Task: estimate the DFT-PBEsol result for tetragonal CdGaSn2 (P4/mmm) (fixed InGaSn2 cell) (remark: doubtful).
Answer: density of states N(E) averaged over approximately E_F ± 0.2 eV 0.485 states/eV per atom and mean Fermi speed 10.57 10⁵ m/s

Task: estimate the DFT-PBEsol result for rhombohedral nickel carbide ((10-10) biaxial strain, ε = +1%).
Answer: density of states N(E) averaged over approximately E_F ± 0.2 eV 0.659 states/eV per atom, energy relative to the unstrained structure 1.567 meV per atom and mean in-plane normal stress in the tension-positive convention 2.655 GPa

Q: What does DFT-r2SCAN give for SrGa2Si2 (P-3m1)?
A: The density of states N(E) averaged over approximately E_F ± 0.2 eV is 0.147 states/eV per atom, the Drude plasma energy ħω_p along the c axis is 2.075 eV, the product of resistivity and electron mean free path, averaged over directions is 47.20 10⁻¹⁶ Ω m², the basal-plane resistivity scaling figure of merit (ρ_0λ) is 41.28 10⁻¹⁶ Ω m² and the c-axis resistivity–mean free path product is 66.18 10⁻¹⁶ Ω m².

Task: estimate the DFT-HSE06 result for WMo3N4 (Cmm2).
Answer: density of states N(E) averaged over approximately E_F ± 0.2 eV 0.413 states/eV per atom

Q: What does DFT-r2SCAN give for tetragonal V3Al (P4/mmm) (ε_biax = -2.4% in the (100) plane, all other strains zero)?
A: The density of states N(E) averaged over approximately E_F ± 0.2 eV is 0.701 states/eV per atom, the mean Fermi speed is 2.937 10⁵ m/s, the energy relative to the unstrained structure is 19.94 meV per atom and the mean in-plane normal stress in the tension-positive convention is -10.15 GPa.

Task: estimate the DFT-PBEsol result for monoclinic ZrMoSi2 (P2_1/m).
Answer: density of states N(E) averaged over approximately E_F ± 0.2 eV 0.462 states/eV per atom, modulus of rigidity (Hill average) 96.32 GPa, isotropic Young's modulus in the Voigt–Reuss–Hill (VRH) scheme 245.2 GPa, isotropic Poisson ratio (VRH) 0.273, polycrystalline longitudinal sound velocity 6.892 km/s and polycrystalline shear wave velocity 3.853 km/s

Q: What does rVV10 give for SnSTe (C2/m) (+0.8% biaxial strain in the (100) plane)?
A: The density of states N(E) averaged over approximately E_F ± 0.2 eV is 0.363 states/eV per atom, the energy relative to the unstrained structure is 0.900 meV per atom and the mean in-plane normal stress in the tension-positive convention is 0.536 GPa.

Task: estimate the DFT-PBEsol result for tetragonal Ca2Ni3P4 (P-4m2).
Answer: density of states N(E) averaged over approximately E_F ± 0.2 eV 0.444 states/eV per atom, modulus of rigidity (Hill average) 74.66 GPa, isotropic Young's modulus in the Voigt–Reuss–Hill (VRH) scheme 185.6 GPa, C11 219.0 GPa, C12 54.91 GPa and C13 79.85 GPa

Task: estimate the DFT-PBEsol result for CuSnPTe (R3m).
Answer: density of states N(E) averaged over approximately E_F ± 0.2 eV 0.243 states/eV per atom, mean Fermi speed 4.406 10⁵ m/s, modulus of rigidity (Hill average) 19.62 GPa, isotropic Young's modulus in the Voigt–Reuss–Hill (VRH) scheme 53.28 GPa, C11 86.85 GPa and C12 56.50 GPa

Task: estimate the vdW-DF-cx result for cubic Sc2IrCu (Fm-3m).
Answer: density of states N(E) averaged over approximately E_F ± 0.2 eV 0.582 states/eV per atom and mean Fermi speed 4.880 10⁵ m/s

Q: What does DFT-r2SCAN give for tetragonal TiTaNb2N4 (P4mm) (fixed HfTaNb2N4 cell)?
A: The density of states N(E) averaged over approximately E_F ± 0.2 eV is 0.458 states/eV per atom.

Experimentally, NiSi2 (Fm-3m) has a plasma energy of 4.6 eV.
Q: What does BEEF-vdW give for NiSi2 (Fm-3m)?
A: The density of states N(E) averaged over approximately E_F ± 0.2 eV is 0.302 states/eV per atom, the mean Fermi speed is 6.935 10⁵ m/s, the direction-averaged ω_p is 5.699 eV and the product of resistivity and electron mean free path, averaged over directions is 12.41 10⁻¹⁶ Ω m².

Task: estimate the r2SCAN+SOC result for tetragonal ordered W2.5Mo0.5Si (P-4m2) (fixed V5MoSi2 cell).
Answer: density of states N(E) averaged over approximately E_F ± 0.2 eV 0.360 states/eV per atom

Q: What does r2SCAN+D3(BJ)-ATM give for tetragonal osmium monoboride (I4_1md)?
A: The density of states N(E) averaged over approximately E_F ± 0.2 eV is 0.500 states/eV per atom, the mean Fermi speed is 4.150 10⁵ m/s, the direction-averaged ω_p is 5.212 eV, the unscreened plasma energy in the basal plane is 5.336 eV, the Drude plasma energy ħω_p along the c axis is 4.954 eV and the product of resistivity and electron mean free path, averaged over directions is 9.171 10⁻¹⁶ Ω m².

Q: What does DFT-r2SCAN give for orthorhombic TaNi2Cu (Pmmm)?
A: The density of states N(E) averaged over approximately E_F ± 0.2 eV is 0.691 states/eV per atom and the mean Fermi speed is 3.755 10⁵ m/s.

Q: What does DFT-HSE06 give for ZrPt4Sn (F-43m) (on the lattice of ZrNi4Sn)?
A: The density of states N(E) averaged over approximately E_F ± 0.2 eV is 0.203 states/eV per atom.

Task: estimate the DFT-HSE06 result for orthorhombic TaAlIr3 (Cmcm).
Answer: density of states N(E) averaged over approximately E_F ± 0.2 eV 0.307 states/eV per atom

Q: What does WC give for cubic CrFeCoSi (F-43m) (remark: doubtful)?
A: The density of states N(E) averaged over approximately E_F ± 0.2 eV is 1.003 states/eV per atom, the mean Fermi speed is 1.631 10⁵ m/s, the spin polarisation in the vicinity of the Fermi level is 13.71 % and the max. atomic spin moment m_s is 2.224 μ_B.

Task: estimate the DFT-HSE06 result for tetragonal Mg3TaPd4 (P4/mmm) (fixed Mg3HfPd4 cell).
Answer: density of states N(E) averaged over approximately E_F ± 0.2 eV 0.471 states/eV per atom

Task: estimate the DFT (LDA) result for rhombohedral TiNb2C2 (R-3m).
Answer: density of states N(E) averaged over approximately E_F ± 0.2 eV 0.300 states/eV per atom

Task: estimate the r2SCAN+rVV10 result for cubic IrPdCuAl (F-43m).
Answer: density of states N(E) averaged over approximately E_F ± 0.2 eV 0.353 states/eV per atom and mean Fermi speed 5.772 10⁵ m/s

Task: estimate the SG4 result for tetragonal LaSc2Ga2 (I4/mmm).
Answer: density of states N(E) averaged over approximately E_F ± 0.2 eV 0.845 states/eV per atom

Q: What does rVV10 give for Bi2Te3-type indium(III) telluride (R-3m) ([0001] axis strained uniaxially by +2.4%)?
A: The density of states N(E) averaged over approximately E_F ± 0.2 eV is 0.346 states/eV per atom, the energy relative to the unstrained structure is 1.843 meV per atom and the applied uniaxial stress (σ > 0 for tension) is 0.732 GPa.

Q: What does HSE03 give for tetragonal ordered AgZn0.5Cd0.5 (I-4m2)?
A: The density of states N(E) averaged over approximately E_F ± 0.2 eV is 0.227 states/eV per atom and the mean Fermi speed is 12.99 10⁵ m/s.

Q: What does DFT (LDA) give for hexagonal yttrium disilicide (uniaxially strained by +1.6% along [0001], zero transverse strain)?
A: The density of states N(E) averaged over approximately E_F ± 0.2 eV is 0.567 states/eV per atom, the mean Fermi speed is 7.085 10⁵ m/s, the energy relative to the unstrained structure is 2.263 meV per atom and the applied uniaxial stress (σ > 0 for tension) is 2.266 GPa.

Experimentally, unstrained LaFeO3 (Pnma) has an ordered moment of 4 μB (for Fe, 290 K, neutron powder diffraction).
Task: estimate the vdW-DF-C09 result for rhombohedral LaFeO3 (R-3c) (+1.2% biaxial strain in the (0001) plane).
Answer: density of states N(E) averaged over approximately E_F ± 0.2 eV 0.609 states/eV per atom, spin polarisation in the vicinity of the Fermi level -49.72 % and max. atomic spin moment m_s 3.138 μ_B

Task: estimate the DFT-PBEsol result for hexagonal SnCo3Ge2 (P6/mmm).
Answer: density of states N(E) averaged over approximately E_F ± 0.2 eV 0.385 states/eV per atom, modulus of rigidity (Hill average) 101.5 GPa, isotropic Young's modulus in the Voigt–Reuss–Hill (VRH) scheme 254.2 GPa, C11 322.8 GPa, C12 112.8 GPa and C13 86.59 GPa

Q: What does DFT-PBEsol give for CaC6 (R-3m)?
A: The density of states N(E) averaged over approximately E_F ± 0.2 eV is 0.205 states/eV per atom.

Q: What does DFT-PBEsol give for A7 antimony ((10-10) biaxial strain, ε = -1.5%)?
A: The density of states N(E) averaged over approximately E_F ± 0.2 eV is 0.085 states/eV per atom, the energy relative to the unstrained structure is 2.631 meV per atom and the mean in-plane normal stress in the tension-positive convention is -1.041 GPa.

Q: What does WC give for rock-salt scandium nitride (Fm-3m) ([111] axis strained uniaxially by +1.5%)?
A: The density of states N(E) averaged over approximately E_F ± 0.2 eV is 0.027 states/eV per atom.

Task: estimate the r2SCAN+SOC result for hexagonal LaRh3Al2 (P6/mmm) (fixed LaAg3Al2 cell) (remark: doubtful).
Answer: density of states N(E) averaged over approximately E_F ± 0.2 eV 0.767 states/eV per atom

Task: estimate the DFT-r2SCAN result for Ru5Ni (P-6m2) (on the lattice of Ru5Pt).
Answer: density of states N(E) averaged over approximately E_F ± 0.2 eV 1.028 states/eV per atom, direction-averaged ω_p 6.775 eV, unscreened plasma energy in the basal plane 7.279 eV, Drude plasma energy ħω_p along the c axis 5.633 eV, product of resistivity and electron mean free path, averaged over directions 5.784 10⁻¹⁶ Ω m² and basal-plane resistivity scaling figure of merit (ρ_0λ) 5.102 10⁻¹⁶ Ω m²